We ran DFT (r2SCAN) on FeEuGe3 in I4mm, no. 107 and found that its C13 is 48.85 GPa, its C33 is 133.5 GPa, its C44 is 34.64 GPa, its largest local spin magnetic moment μ_spin is 6.705 μB, its Voigt-Reuss-Hill Poisson ratio ν_VRH is 0.279 and its longitudinal wave velocity of the polycrystalline aggregate is 4.086 km s⁻¹.
We ran revTPSS on tantalum monophosphide in I41md, no. 109 (-1.6% [110] uniaxial strain) and found that its average volume per atom is 15.4 Å³ per atom.
We ran HSE03 on Cs2ZnF5 in P4/mmm and found that its theoretical band-gap energy is 0.00 eV.
We ran DFT (LDA) on PbP in R3m, no. 160 and found that its theoretical band-gap energy is 0.00 eV.
We ran DFT (r2SCAN) on Cu3BaB2 in P6/mmm, no. 191 and found that its crystal density is 7.207 g/cm3, its average distance from each atom to its closest neighbor is 2.305 Å, its cell length a is 5.659 Å, its c is 2.904 Å and its mean bond length between the Cu site and its 4 nearest neighbours is 2.186 Å.
We ran DFT (LDA) on Td-WSe2 in Pmn21 and found that its E − E_2H is 105.2 meV atom⁻¹.
When As2Te3 (C2/m) is measured, the volume is 28.47 Å³/atom (diffraction). We ran PET-MAD-S 1.6+D3(BJ) (machine-learned potential) on alpha-diarsenic tritelluride and found that its average volume per atom is 29.3 Å³ per atom.
When lithium aluminum disulfide in I-42d, no. 122 is calculated with hybrid DFT (HSE06), the theoretical band-gap energy is 4.59 eV.
We ran PET-MAD-S 1.6 (machine-learned potential) on NaIF2 in P63/mmc, no. 194 and found that its minimum optical phonon frequency ω_min at the Γ point (imaginary modes negative) is -51.82 cm^-1.
When Ta3Rh in Pm-3n is calculated with DFT-PBEsol (remark: without LO-TO splitting), the highest optical phonon frequency at Γ is 276 cm^-1.
When TiNH in F-43m, no. 216 (sheared by +3% between the [001] and [110] axes) is calculated with DFT (LDA), the theoretical band-gap energy is 0.26 eV.
When Ga2InNSbAs in Cm is calculated with vdW-DF3-opt2, the DOS within ~0.4 eV of E_F is 0.073 states/eV per atom.